With r2SCAN+rVV10, we obtain for monoclinic NaAuTe4 [P2/c] an incompressibility of 21 GPa.
Experimentally, MoB (I41/amd) has a bulk modulus of 311 GPa (powder, angle-dispersive X-ray diffraction in a diamond anvil cell). With PBE, we obtain for β-molybdenum monoboride an incompressibility of 309 GPa.
With r2SCAN, we obtain for hexagonal LaRh6Si4 [P-6m2] an incompressibility of 211 GPa.
Calculations on cubic GdAuSn [F-43m] with r2SCAN yield an incompressibility of 86 GPa.
Calculations on MnCrO3(OH) [Pm] with r2SCAN yield an incompressibility of 195 GPa.
With r2SCAN, we obtain for tetragonal PtSnO4 [I41md] an incompressibility of 228 GPa.
With r2SCAN+rVV10, we obtain for monoclinic In2TeS [Cm] an incompressibility of 23 GPa.
Calculations on monoclinic Nb3Ni4IrPt2 [C2/m] with r2SCAN yield an incompressibility of 243 GPa.
With PBE, we obtain for ZrNiBi [F-43m] an incompressibility of 103 GPa.
Calculations on tetragonal YGa2 [I41/amd] with r2SCAN yield an incompressibility of 84 GPa.
With r2SCAN+rVV10, we obtain for V3Fe2RuSb3 [Imm2] an incompressibility of 105 GPa.
In the lab, Ti3SiC2 (P63/mmc) shows a bulk modulus of 185.6 GPa. With r2SCAN, we obtain for hexagonal titanium silicocarbide (Ti3SiC2) [P63/mmc] an incompressibility of 193 GPa.
Calculations on ScZrTaB6 [R3m] with r2SCAN yield an incompressibility of 254 GPa.
With r2SCAN, we obtain for cubic KEuTa2O6 [Fm-3m] an incompressibility of 208 GPa.
Calculations on orthorhombic GdCoSi2 [Cmcm] with PBE yield an incompressibility of 121 GPa.
With PBE, we obtain for Cr2B [I4/mcm] an incompressibility of 294 GPa.
Calculations on orthorhombic K4AgInTe4 [I222] with r2SCAN+rVV10 yield an incompressibility of 19 GPa.
With PBE, we obtain for Li2Ga [Cmcm] an incompressibility of 33 GPa.
With r2SCAN+rVV10, we obtain for tetragonal KNaPrTaO5 [P4/nmm] an incompressibility of 86 GPa.
Calculations on VMnFeSi [F-43m] with r2SCAN yield an incompressibility of 279 GPa.
Calculations on tetragonal PrSiB3 [I-4m2] (no spin) with PBE yield an incompressibility of 135 GPa.
Calculations on cubic Cd3Co3Fe2O12 [Ia-3d] with r2SCAN+U yield an incompressibility of 137 GPa.
With r2SCAN+rVV10, we obtain for monoclinic K2Hg3Ge2Te8 [C2] an incompressibility of 17 GPa.
With r2SCAN, we obtain for Ti3Mn3BP2 [P-62m] (no spin) an incompressibility of 231 GPa.